Calculated properties

WVCS [R3m] | PET-MAD-S 1.6 (machine-learned potential) | bulk modulus: 175 GPa
OsC2 [Pmmn] | DFT (LDA) | computed band gap: 0.00 eV
zinc blende AlAs [F-43m] | DFT-PBEsol | shear modulus (Hill average): 39.41 GPa | Young's modulus (Hill average): 100.1 GPa | elastic constant C11: 107.8 GPa | elastic constant C12: 54.60 GPa | elastic constant C44: 51.27 GPa | Poisson's ratio (Hill average): 0.270; vs lab value: shear modulus = 42.4 GPa, Young's modulus = 116 GPa, C11 = 119.9 GPa (zincblende), C12 = 57.2 GPa (zinc blende, 300 K), C44 = 59.4 GPa (cubic, 298 K), Poisson's ratio = 0.27
rock salt CsI | DFT-PBEsol | bulk modulus: 10 GPa; vs lab value: CsI (CsCl type, Pm-3m): bulk modulus = 12.5 GPa (300 K, adiabatic, from measured single-crystal constants, ultrasonic pulse)
Cu3TaSe4 [P-43m] | hybrid DFT (HSE06) | computed smallest direct gap: 2.980 eV
wurtzite GaN | GFN1-xTB (tight binding) | shear modulus (Hill average): 52.92 GPa | Young's modulus (Hill average): 134.4 GPa | elastic constant C11: 175.6 GPa | elastic constant C12: 64.42 GPa | elastic constant C13: 49.41 GPa | elastic constant C33: 201.2 GPa; vs lab value: shear modulus = 123 GPa (isotropic average of measured elastic constants), Young's modulus = 295 GPa (nanoindentation), C11 = 359.4 GPa (wurtzite, single crystal, 303 K, resonant ultrasound spectroscopy with laser-Doppler interferometry), C12 = 145 GPa (wurtzite, single crystal, bulk), C13 = 106 GPa (wurtzite, single crystal, bulk), C33 = 398 GPa (wurtzite, single crystal, bulk)
rock salt LiBr | DFT-PBEsol | Poisson's ratio (Hill average): 0.230 | longitudinal speed of sound in a polycrystal: 3.868 km/s | transverse speed of sound in a polycrystal: 2.292 km/s | elastic Debye temperature: 279.4 K; vs lab value: Poisson's ratio = 0.259 (rock salt, 300 K, Hill average of single-crystal elastic constants, ultrasonic pulse), longitudinal speed of sound = 3.613 km/s (rock salt, 300 K, Hill average of single-crystal elastic constants, ultrasonic pulse), transverse speed of sound = 2.083 km/s (rock salt, 295 K, Hill average of single-crystal elastic constants, ultrasonic pulse), Debye temperature = 246.8 K (rock salt, from elastic constants)
GaAl2P2As [P3m1] | DFT-PBEsol | mean electron mass: 0.33 m_e
Nb2HfN3 [I4/mmm] | DFT (LDA) | energy of formation: -1.68 eV/atom
ScInN2 [R-3m] | DFT-PBE | energy of formation: -0.81 eV/atom
LiScS2 [R-3m], +1.5% uniaxial strain along [1-100] | DFT-PBEsol | lattice constant a: 3.685 Å | lattice constant c: 17.92 Å | density: 2.768 g/cm³ | mean distance to the nearest neighbour: 2.571 Å | shortest distance from S to its first shell of neighbours: 2.558 Å | longest distance from S to its first shell of neighbours: 2.640 Å; vs lab value: unstrained LiScS2 (R-3m): a = 3.687 Å (powder diffraction)
cassiterite (SnO2), -1.6% biaxial strain parallel to (001) | PBE+rVV10L | hole mass (harmonic mean over directions): 1.379 m_e
CsO3Cl [R3m] | MS2 | mean electron mass: 1.38 m_e
anatase (TiO2) | GFN1-xTB (tight binding) | volume: 10.2 Å³/atom; vs lab value: volume = 12.01 Å³/atom (diffraction)
GaBP2 [R3m], +3% biaxial strain parallel to (0001) | LDA (VWN) | computed smallest direct gap: 0.969 eV
B1 LiF, +1% biaxial strain parallel to (111) | GW (G0W0@PBE) | computed band gap: 13.33 eV; vs lab value: unstrained LiF (Fm-3m): band gap = 14.2 eV